Relaxed structures from a DFT study of S on Si's site in MoSi2 (P6222)

They can include metastable forms and reference structures, such as a clean host or a free molecule. Learned potentials proposed many of the starting structures, and made any amorphous part.

A periodic cell (Mo24SSi47, charge +1, net moment 1 μB), relaxed in DD-RSH-CAM with forces of up to 0.10 eV/Å left:
72
Lattice="0 -7.9397 -6.5772 0 -7.9397 6.5772 -9.1679 0 -6.5772" pbc="T T T"
Si -8.053 -8.596 -10.958
Mo -8.027 -9.926 -8.771
Si -5.714 -8.594 -8.767
Si -8.051 -7.284 -8.774
Mo -5.742 -5.957 -8.779
Si -8.009 -4.633 -8.779
S -9.133 -14.56 -6.603
Si -6.842 -13.186 -6.587
Si -6.864 -10.61 -6.585
Si -4.583 -9.226 -6.579
Mo -6.875 -7.94 -6.578
Mo -2.279 -7.921 -6.575
Si -9.162 -6.652 -6.579
Si -4.578 -6.634 -6.579
Si -6.885 -5.268 -6.589
Mo -4.584 -3.968 -6.57
Si -6.872 -2.668 -6.586
Si -5.707 -15.235 -4.383
Mo -8.027 -13.901 -4.4
Si -5.748 -12.558 -4.379
Si -8.002 -11.271 -4.393
Si -3.419 -11.256 -4.385
Mo -5.726 -9.925 -4.394
Mo -1.154 -9.93 -4.385
Si -8.037 -8.607 -4.406
Si -3.454 -8.594 -4.383
Si -5.712 -7.294 -4.393
Mo -8.023 -5.952 -4.409
Mo -3.437 -5.954 -4.378
Si -5.751 -4.617 -4.389
Si -1.171 -4.629 -4.37
Si -8.005 -3.315 -4.391
Si -3.426 -3.315 -4.38
Mo -5.738 -1.978 -4.394
Si -1.158 -7.304 -4.325
Si -8.014 -7.309 -2.269
Si -3.471 -15.235 -2.19
Mo -1.133 -13.909 -2.173
Si -3.417 -12.561 -2.195
Si -5.756 -11.259 -2.196
Si -1.176 -11.264 -2.185
Mo -8.023 -9.927 -2.204
Mo -3.446 -9.928 -2.187
Si -5.708 -8.6 -2.195
Si -1.131 -8.604 -2.179
Si -3.466 -7.293 -2.189
Mo -5.736 -5.959 -2.204
Mo -1.155 -5.952 -2.175
Si -7.99 -4.618 -2.213
Si -3.414 -4.623 -2.184
Si -5.751 -3.321 -2.194
Si -1.176 -3.32 -2.189
Mo -3.44 -1.984 -2.19
Si -2.336 -13.195 0.004
Mo -0.001 -11.944 -0.003
Si -2.284 -10.612 0.004
Si -4.594 -9.231 0.002
Si -0.009 -9.241 -0.007
Mo -6.899 -7.918 0.004
Mo -2.291 -7.942 0.01
Si -4.575 -6.635 0
Si -2.298 -5.27 0.008
Mo -4.577 -3.973 0.006
Mo 0.001 -3.962 0.005
Si -2.284 -2.669 0.004
Si -0.013 -1.348 0.001
Mo -1.142 -9.926 2.186
Si -3.452 -8.592 2.196
Si -1.129 -7.284 2.196
Mo -3.433 -5.955 2.201
Si -1.157 -4.631 2.201
Si -1.117 -8.601 4.384

A periodic cell (Mo24SSi47), relaxed in DD-RSH-CAM with forces of up to 0.16 eV/Å left:
72
Lattice="0 -7.9397 -6.5772 0 -7.9397 6.5772 -9.1679 0 -6.5772" pbc="T T T"
Si -8.062 -8.556 -10.963
Mo -8.009 -9.895 -8.806
Si -5.714 -8.585 -8.768
Si -8.051 -7.282 -8.758
Mo -5.703 -5.938 -8.752
Si -7.981 -4.617 -8.76
Si -6.904 -13.178 -6.565
Mo -4.593 -11.905 -6.572
Si -6.872 -10.585 -6.581
Si -4.587 -9.227 -6.579
Mo -6.873 -7.927 -6.576
Mo -2.259 -7.934 -6.596
Si -9.163 -6.642 -6.577
Si -4.564 -6.625 -6.57
Si -6.879 -5.263 -6.581
Mo -9.166 -3.971 -6.572
Si -6.871 -2.661 -6.58
Si -5.718 -15.21 -4.362
Si -5.746 -12.543 -4.374
Si -8 -11.253 -4.381
Si -3.424 -11.242 -4.386
Mo -5.72 -9.901 -4.385
Mo -1.161 -9.931 -4.397
Si -8.044 -8.604 -4.422
Si -3.44 -8.579 -4.389
Si -5.71 -7.28 -4.389
Mo -8.026 -5.946 -4.396
Mo -3.429 -5.941 -4.384
Si -5.746 -4.603 -4.385
Si -1.133 -4.648 -4.391
Si -8.003 -3.304 -4.388
Si -3.416 -3.309 -4.382
Mo -5.734 -1.962 -4.402
Mo -7.989 -13.851 -4.293
Si -1.119 -7.27 -4.337
Si -8.006 -7.315 -2.282
Si -3.471 -15.225 -2.185
Mo -1.141 -13.907 -2.165
Si -3.417 -12.555 -2.187
Si -5.748 -11.241 -2.193
Si -1.176 -11.235 -2.193
Mo -8.02 -9.91 -2.196
Mo -3.448 -9.911 -2.191
Si -5.705 -8.584 -2.191
Si -1.13 -8.583 -2.188
Si -3.465 -7.275 -2.189
Mo -5.744 -5.946 -2.202
Mo -1.17 -5.944 -2.164
Si -7.998 -4.594 -2.19
Si -3.423 -4.616 -2.185
Si -5.757 -3.303 -2.191
Si -1.177 -3.334 -2.199
Mo -3.446 -1.979 -2.189
S -0.031 -14.73 -0.173
Si -2.301 -13.155 0.014
Mo -4.582 -11.892 0.014
Mo -0.012 -11.821 -0.014
Si -2.289 -10.582 0.004
Si -0.012 -9.261 -0.019
Si -4.595 -9.223 0.005
Mo -6.924 -7.902 0.009
Mo -2.297 -7.937 0.012
Si -4.593 -6.621 0.003
Si -2.306 -5.266 0.007
Si -2.291 -2.672 -0.006
Si -0.015 -1.369 -0.003
Mo -1.15 -9.913 2.203
Si -3.455 -8.584 2.196
Si -1.133 -7.281 2.191
Mo -3.43 -5.95 2.196
Si -1.151 -4.62 2.197
Si -1.124 -8.621 4.362

A periodic cell (Mo24SSi47, charge -2), relaxed in DD-RSH-CAM with forces of up to 0.17 eV/Å left:
72
Lattice="0 -7.9397 -6.5772 0 -7.9397 6.5772 -9.1679 0 -6.5772" pbc="T T T"
Si -8.06 -8.545 -11.003
Mo -8.032 -9.926 -8.801
Si -5.715 -8.585 -8.78
Si -8.066 -7.304 -8.759
Si -7.989 -4.616 -8.753
Mo -5.707 -5.949 -8.738
Si -6.899 -13.234 -6.555
Mo -4.605 -11.903 -6.58
Si -6.877 -10.605 -6.579
Si -4.601 -9.229 -6.585
Mo -6.88 -7.952 -6.586
Mo -2.282 -7.894 -6.615
Si -9.164 -6.655 -6.573
Si -4.57 -6.636 -6.575
Si -6.883 -5.264 -6.58
Mo -4.59 -3.947 -6.552
Si -6.864 -2.66 -6.583
Si -9.162 -1.306 -6.585
Mo -9.148 -11.884 -6.48
Si -5.747 -15.206 -4.384
Si -5.748 -12.558 -4.369
Si -7.992 -11.26 -4.366
Si -3.434 -11.247 -4.388
Mo -5.719 -9.91 -4.384
Mo -1.161 -9.928 -4.402
Si -8.04 -8.599 -4.383
Si -3.436 -8.592 -4.392
Si -5.719 -7.284 -4.385
Mo -8.01 -5.966 -4.42
Mo -3.436 -5.95 -4.379
Si -5.76 -4.611 -4.38
Si -8.007 -3.312 -4.388
Si -3.432 -3.314 -4.373
Mo -5.731 -1.975 -4.37
Mo -8.009 -13.857 -4.253
Si -1.128 -7.27 -4.336
Si -1.158 -4.645 -4.335
Mo -1.162 -13.963 -2.327
Si -3.484 -15.228 -2.227
Si -3.422 -12.562 -2.196
Si -5.752 -11.251 -2.188
Si -1.16 -11.276 -2.18
Mo -8.038 -9.964 -2.207
Mo -3.444 -9.931 -2.187
Si -5.708 -8.597 -2.194
Si -1.139 -8.611 -2.188
Si -8.056 -7.311 -2.21
Si -3.468 -7.287 -2.183
Mo -5.734 -5.94 -2.208
Si -8.03 -4.618 -2.181
Si -3.433 -4.62 -2.183
Si -5.779 -3.32 -2.187
Si -1.173 -3.323 -2.189
Mo -3.446 -1.985 -2.18
Mo -1.182 -5.957 -2.141
S -0.252 -14.408 -0.167
Si -2.324 -13.178 0.003
Si -2.288 -10.6 0.005
Si -0.007 -9.253 -0.007
Si -4.617 -9.23 0
Mo -6.816 -7.973 -0.04
Mo -2.293 -7.954 0.005
Si -4.598 -6.636 0
Si -2.314 -5.265 0.002
Mo -0.003 -3.958 0.009
Si -2.292 -2.664 0
Mo -1.172 -9.929 2.192
Si -3.466 -8.588 2.185
Si -1.139 -7.317 2.17
Mo -3.472 -5.928 2.168
Si -1.181 -4.61 2.172
Si -1.106 -8.621 4.367

A periodic cell (Mo24SSi47, charge -3, net moment 1 μB), relaxed in DD-RSH-CAM with forces of up to 0.14 eV/Å left:
72
Lattice="0 -7.9397 -6.5772 0 -7.9397 6.5772 -9.1679 0 -6.5772" pbc="T T T"
Si -8.059 -8.544 -11.008
Mo -8.035 -9.931 -8.796
Si -5.716 -8.587 -8.776
Si -8.067 -7.306 -8.76
Si -7.996 -4.616 -8.75
Mo -5.711 -5.945 -8.739
Si -6.917 -13.224 -6.56
Mo -4.599 -11.891 -6.578
Si -6.874 -10.603 -6.572
Si -4.593 -9.227 -6.584
Mo -6.883 -7.948 -6.586
Mo -2.317 -7.913 -6.583
Si -9.166 -6.648 -6.577
Si -4.577 -6.632 -6.576
Si -6.885 -5.262 -6.579
Mo -4.605 -3.946 -6.559
Si -6.869 -2.659 -6.585
Mo -9.12 -11.873 -6.441
Si -5.754 -15.207 -4.388
Si -5.749 -12.559 -4.374
Si -7.985 -11.253 -4.356
Si -3.438 -11.244 -4.388
Mo -5.727 -9.903 -4.378
Mo -1.158 -9.929 -4.401
Si -8.04 -8.598 -4.38
Si -3.44 -8.585 -4.39
Si -5.728 -7.277 -4.383
Si -1.116 -7.268 -4.362
Mo -8.002 -5.968 -4.421
Mo -3.437 -5.943 -4.377
Si -5.762 -4.613 -4.378
Si -8.011 -3.314 -4.388
Si -3.436 -3.314 -4.379
Mo -5.736 -1.976 -4.366
Mo -8.003 -13.862 -4.251
Si -1.161 -4.64 -4.33
Mo -1.187 -13.968 -2.385
Si -3.492 -15.228 -2.225
Si -3.419 -12.563 -2.2
Si -1.161 -11.285 -2.181
Si -5.754 -11.249 -2.189
Mo -8.049 -9.961 -2.212
Mo -3.443 -9.922 -2.194
Si -5.709 -8.591 -2.197
Si -1.139 -8.607 -2.197
Si -8.073 -7.316 -2.207
Si -3.474 -7.286 -2.187
Mo -5.737 -5.941 -2.201
Si -8.052 -4.622 -2.178
Si -3.44 -4.618 -2.186
Si -5.786 -3.32 -2.186
Si -1.179 -3.314 -2.188
Mo -3.451 -1.988 -2.19
Mo -1.182 -5.957 -2.149
S -0.245 -14.306 -0.227
Si -2.323 -13.184 -0.001
Si -2.287 -10.605 0.001
Si -4.622 -9.235 -0.005
Si -0.006 -9.247 -0.004
Mo -6.816 -7.984 -0.046
Mo -2.296 -7.952 -0.003
Si -4.603 -6.637 -0.004
Si -2.321 -5.258 -0.004
Mo -0.011 -3.96 0.007
Si -2.299 -2.662 0
Si -0.005 -1.286 -0.007
Mo -1.185 -9.919 2.195
Si -3.471 -8.588 2.182
Si -1.139 -7.33 2.153
Mo -3.491 -5.93 2.154
Si -1.19 -4.611 2.163
Si -1.121 -8.612 4.379

A periodic cell (Mo24SSi47, charge -1, net moment 1 μB), relaxed in DD-RSH-CAM with forces of up to 0.19 eV/Å left:
72
Lattice="0 -7.9397 -6.5772 0 -7.9397 6.5772 -9.1679 0 -6.5772" pbc="T T T"
Si -8.05 -8.551 -10.989
Mo -8.015 -9.902 -8.808
Si -5.715 -8.582 -8.78
Si -8.058 -7.286 -8.764
Mo -5.707 -5.942 -8.758
Si -7.987 -4.61 -8.764
Si -6.896 -13.209 -6.567
Mo -4.595 -11.907 -6.579
Si -6.872 -10.598 -6.59
Si -4.593 -9.227 -6.589
Mo -6.876 -7.932 -6.584
Mo -2.273 -7.93 -6.615
Si -9.164 -6.647 -6.581
Si -4.568 -6.628 -6.579
Si -6.881 -5.26 -6.589
Si -6.864 -2.656 -6.593
Si -5.733 -15.203 -4.381
Si -5.751 -12.548 -4.38
Si -8.003 -11.256 -4.387
Si -3.425 -11.244 -4.396
Mo -5.721 -9.905 -4.393
Mo -1.154 -9.929 -4.408
Si -8.046 -8.598 -4.415
Si -3.438 -8.582 -4.399
Si -5.708 -7.282 -4.394
Mo -8.022 -5.951 -4.408
Mo -3.427 -5.94 -4.391
Si -5.749 -4.601 -4.392
Si -1.141 -4.645 -4.385
Si -7.999 -3.301 -4.397
Si -3.417 -3.311 -4.387
Mo -5.728 -1.971 -4.39
Mo -8.01 -13.839 -4.271
Si -1.122 -7.265 -4.343
Si -8.013 -7.309 -2.259
Si -3.478 -15.225 -2.203
Mo -1.147 -13.908 -2.2
Si -3.422 -12.554 -2.197
Si -5.753 -11.242 -2.2
Si -1.17 -11.241 -2.202
Mo -8.035 -9.928 -2.215
Mo -3.44 -9.918 -2.202
Si -5.701 -8.592 -2.202
Si -1.129 -8.59 -2.197
Si -3.461 -7.277 -2.192
Mo -5.73 -5.941 -2.218
Mo -1.179 -5.949 -2.159
Si -7.993 -4.602 -2.197
Si -3.425 -4.619 -2.193
Si -5.757 -3.308 -2.197
Si -1.174 -3.328 -2.204
Mo -3.447 -1.98 -2.194
S -0.106 -14.662 -0.15
Si -2.306 -13.165 0.001
Mo -4.586 -11.887 0.009
Mo -0.008 -11.843 -0.014
Si -2.289 -10.586 -0.006
Si -0.01 -9.258 -0.023
Si -4.6 -9.219 -0.006
Mo -6.841 -7.938 -0.038
Mo -2.29 -7.944 0.005
Si -4.588 -6.627 -0.002
Si -2.306 -5.264 -0.001
Mo 0 -3.962 0
Si -2.289 -2.668 -0.013
Si -0.001 -1.34 -0.014
Mo -1.154 -9.917 2.189
Si -3.46 -8.583 2.185
Si -1.133 -7.284 2.185
Mo -3.43 -5.94 2.188
Si -1.154 -4.615 2.183
Si -1.122 -8.62 4.359

A periodic cell (Mo24SSi47, charge -4, net moment 2 μB), relaxed in DD-RSH-CAM:
72
Lattice="0 -7.9397 -6.5772 0 -7.9397 6.5772 -9.1679 0 -6.5772" pbc="T T T"
Si -8.027 -8.593 -10.947
Mo -8.006 -6.007 -10.673
Mo -7.985 -9.923 -8.782
Si -5.703 -8.592 -8.761
Si -8.058 -7.348 -8.695
Mo -5.683 -5.944 -8.719
Si -7.988 -4.603 -8.7
Si -6.848 -13.193 -6.6
Mo -4.582 -11.901 -6.575
Si -6.878 -10.612 -6.575
Si -4.565 -9.236 -6.58
Mo -6.877 -7.955 -6.561
Si -4.55 -6.643 -6.572
Si -6.863 -5.271 -6.565
Mo -4.574 -3.961 -6.562
Si -6.858 -2.661 -6.587
Mo -2.345 -7.978 -6.527
S -8.829 -14.278 -6.312
Si -5.731 -15.222 -4.365
Si -5.77 -12.578 -4.369
Si -8.047 -11.308 -4.39
Si -3.438 -11.259 -4.39
Mo -1.138 -9.957 -4.376
Mo -5.742 -9.925 -4.385
Si -8.036 -8.61 -4.372
Si -3.458 -8.595 -4.379
Si -5.706 -7.294 -4.388
Si -1.107 -7.3 -4.358
Mo -7.995 -5.961 -4.423
Mo -3.425 -5.943 -4.387
Si -5.73 -4.61 -4.385
Si -1.101 -4.637 -4.393
Si -7.996 -3.315 -4.385
Si -3.39 -3.327 -4.388
Mo -5.722 -1.983 -4.392
Mo -1.191 -13.866 -2.326
Si -3.428 -15.209 -2.185
Si -3.429 -12.573 -2.196
Si -1.215 -11.257 -2.223
Si -5.755 -11.246 -2.195
Mo -8.039 -9.95 -2.198
Mo -3.471 -9.91 -2.208
Si -5.726 -8.604 -2.198
Si -1.131 -8.608 -2.19
Si -8.084 -7.28 -2.207
Si -3.458 -7.283 -2.19
Mo -5.719 -5.948 -2.219
Si -8.012 -4.639 -2.244
Si -3.416 -4.627 -2.191
Si -5.75 -3.312 -2.193
Si -1.171 -3.323 -2.186
Mo -3.448 -1.986 -2.202
Mo -1.199 -5.976 -2.131
Mo -0.056 -11.847 -0.156
Si -2.251 -13.232 -0.027
Si -2.287 -10.598 -0.018
Si -0.017 -9.264 -0.002
Si -4.588 -9.245 -0.004
Mo -2.29 -7.967 0.025
Mo -6.826 -7.945 -0.045
Si -0.003 -6.653 0.017
Si -4.586 -6.65 -0.002
Si -2.313 -5.259 0.006
Mo -0.001 -3.958 0.022
Si -2.283 -2.658 0
Si -0.013 -1.272 0.019
Mo -1.144 -9.934 2.208
Si -3.468 -8.586 2.203
Si -1.125 -7.318 2.193
Mo -3.472 -5.944 2.15
Si -1.183 -4.616 2.177
Si -1.099 -8.55 4.447

A periodic cell (Mo24SSi47, charge -4), relaxed in DD-RSH-CAM with forces of up to 0.13 eV/Å left:
72
Lattice="0 -7.9397 -6.5772 0 -7.9397 6.5772 -9.1679 0 -6.5772" pbc="T T T"
Si -8 -8.575 -10.945
Mo -8.02 -5.982 -10.59
Mo -7.995 -9.925 -8.777
Si -5.705 -8.568 -8.77
Si -8.064 -7.36 -8.657
Mo -5.691 -5.938 -8.688
Si -7.999 -4.575 -8.66
Si -6.816 -13.184 -6.641
Mo -4.597 -11.904 -6.569
Si -6.881 -10.609 -6.572
Si -4.568 -9.233 -6.579
Si -4.54 -6.645 -6.569
Si -6.864 -5.268 -6.55
Si -6.846 -2.642 -6.595
Mo -6.876 -7.96 -6.548
Mo -2.333 -7.974 -6.544
S -8.699 -14.224 -6.267
Si -5.809 -15.198 -4.417
Si -5.788 -12.604 -4.368
Si -8.056 -11.319 -4.381
Si -3.446 -11.266 -4.382
Mo -1.142 -9.951 -4.377
Mo -5.735 -9.927 -4.389
Si -8.045 -8.608 -4.371
Si -3.447 -8.592 -4.383
Si -5.704 -7.293 -4.394
Si -1.1 -7.281 -4.365
Mo -8.006 -5.961 -4.417
Mo -3.419 -5.944 -4.399
Si -5.73 -4.603 -4.386
Si -1.085 -4.642 -4.379
Si -8.001 -3.296 -4.392
Si -3.381 -3.328 -4.382
Mo -5.73 -1.971 -4.375
Mo -1.193 -13.882 -2.313
Si -8.003 -4.638 -2.259
Si -3.444 -15.212 -2.196
Si -3.436 -12.577 -2.184
Si -5.753 -11.263 -2.199
Si -1.206 -11.258 -2.226
Mo -8.06 -9.96 -2.22
Mo -3.455 -9.924 -2.212
Si -5.708 -8.615 -2.235
Si -1.135 -8.605 -2.196
Si -8.098 -7.284 -2.211
Si -3.446 -7.278 -2.187
Mo -5.7 -5.946 -2.234
Si -3.423 -4.633 -2.192
Si -5.744 -3.306 -2.198
Si -1.168 -3.316 -2.185
Mo -3.445 -1.989 -2.197
Mo -1.209 -5.975 -2.106
Mo -0.033 -11.867 -0.171
Mo -6.818 -7.992 -0.164
Si -2.223 -13.247 -0.018
Mo -4.567 -11.89 0.025
Si -2.286 -10.606 -0.015
Si -4.609 -9.263 -0.018
Si -0.016 -9.261 -0.004
Mo -2.3 -7.972 0.024
Si -4.592 -6.673 -0.007
Si -0.013 -6.651 0.031
Si -2.326 -5.259 0.012
Mo -0.01 -3.953 0.035
Si -2.289 -2.656 0
Si -0.008 -1.275 0.015
Mo -1.149 -9.937 2.198
Si -3.489 -8.587 2.196
Si -1.137 -7.325 2.193
Mo -3.482 -5.949 2.155
Si -1.195 -4.623 2.185
Si -1.107 -8.559 4.446
